[r2SCAN+D3(BJ)-ATM] perovskite KMgF3 [Pm-3m]: lowest zone-center optical phonon frequency (negative if imaginary) = 164.4 1/cm, mean clamped-ion dielectric constant = 2.030, directionally averaged long-wavelength refractive index = 1.425, ne − no = 0.000; vs experimental value: electronic permittivity = 1.85 (single crystal, infrared reflectivity at room temperature), refractive index = 1.392 (at 589 nm)
[GW (G0W0@LDA)] antifluorite Na2Te: theoretical direct gap Eg,dir = 3.269 eV
[DFT (PBEsol)] Gd2Au2GaAs [P-6m2]: enthalpy of formation = -0.86 eV per atom
[DFT (LDA)] SrNbO3 [P4/mbm] (remark: doubtful: it includes the strain energy of another functional's geometry): enthalpy of formation = -3.18 eV per atom
[DFT (LDA)] Sr2TiNbO6 [P4/mmm]: density of states within about 0.2 eV of the Fermi energy = 0.186 states/eV per atom
[DFT (PBEsol)] KAgO [I4/mmm] (remark: doubtful): hole effective mass (harmonic mean over directions) = 2.982 mₑ
[DFT (LDA)] ScInAl2N4 [I-4]: CBM effective mass = 0.34 mₑ
[DFT (PBEsol)] Sc3In2AlN6 [C2/m]: cell volume per atom = 11.2 Å³/atom
[DFT (PBEsol)] MgCdSn2O6 [R3], +3% uniaxial deformation along [0001]: cell volume per atom = 12.3 Å³/atom
[PBE+U] Sr3NiO4F [I4/mcm]: total magnetic moment per atom = 0.00 Bohr magnetons per atom
[DFT (PBE)] KBa4Sb3O [I4/mcm], -0.75% isotropic strain within the (010) plane: theoretical E_gap = 1.04 eV
[optB86b-vdW] MoVS2Te2 [P-6m2]: total magnetic moment per atom = 0.16 Bohr magnetons per atom
[MACE-MPA-0 (machine-learned potential)] Fe2Co3PdNi2 [Pmm2]: lowest zone-center optical phonon frequency (negative if imaginary) = 119.9 1/cm
[DFT (r2SCAN)] SnSi5C6 [Cm], +1.2% biaxial strain in the (001) plane: hole effective mass (harmonic mean over directions) = 0.534 mₑ
[DFT (PBEsol)] Sc2TiSiO7 [Cm], +0.5% uniaxial deformation along [100]: theoretical direct gap Eg,dir = 4.171 eV
[DFT (PBE)] Ga3AlAs4 [P3m1]: lowest zone-center optical phonon frequency (negative if imaginary) = 49.46 1/cm
[DFT (PBE)] LuBiTi2O6 [P4/mmm]: density of states within about 0.2 eV of the Fermi energy = 0.596 states/eV per atom
[DFT (PBEsol)] MnCoFe6 [R-3m]: density of states within about 0.2 eV of the Fermi energy = 0.970 states/eV per atom, spin polarization P close to the Fermi level = 31.58 %, largest atomic spin magnetic moment = 2.328 μB
[Stillinger-Weber (force field)] zinc-blende GaN [F-43m]: polycrystalline transverse sound velocity = 4.177 km/s, Debye temperature ΘD from the average sound velocity = 614.2 K; vs experimental value: GaN (P63mc): transverse speed of sound = 4.44 km/s (from the single-crystal elastic constants); GaN (wurtzite, P63mc): Debye temperature = 600 K
[DFT (PBEsol)] MgCdSSe [R3m] (remark: without LO-TO splitting): highest-frequency Γ mode without LO–TO splitting = 338 1/cm
[DFT (r2SCAN)] Ba3CoV2O9 [P-3m1]: total magnetic moment per atom = 0.20 Bohr magnetons per atom
[DFT (PBEsol)] Sr2NbZrO6 [P4/mmm], P = 2 GPa: a-axis length = 4.059 Å, unit-cell parameter c = 8.134 Å, theoretical density = 5.644 g/cm^3, mean nearest-neighbor separation = 2.185 Å, average of the 6 shortest interatomic distances from the Zr site = 2.045 Å
[DFT (PBE)] EuNi2Ge2 [I4/mmm], -0.5% uniaxial strain along [110] (remark: doubtful): density of states within about 0.2 eV of the Fermi energy = 1.320 states/eV per atom, spin polarization P close to the Fermi level = 45.62 %
[DFT (PBEsol)] InAl2N2As [Imm2]: density of states within about 0.2 eV of the Fermi energy = 0.203 states/eV per atom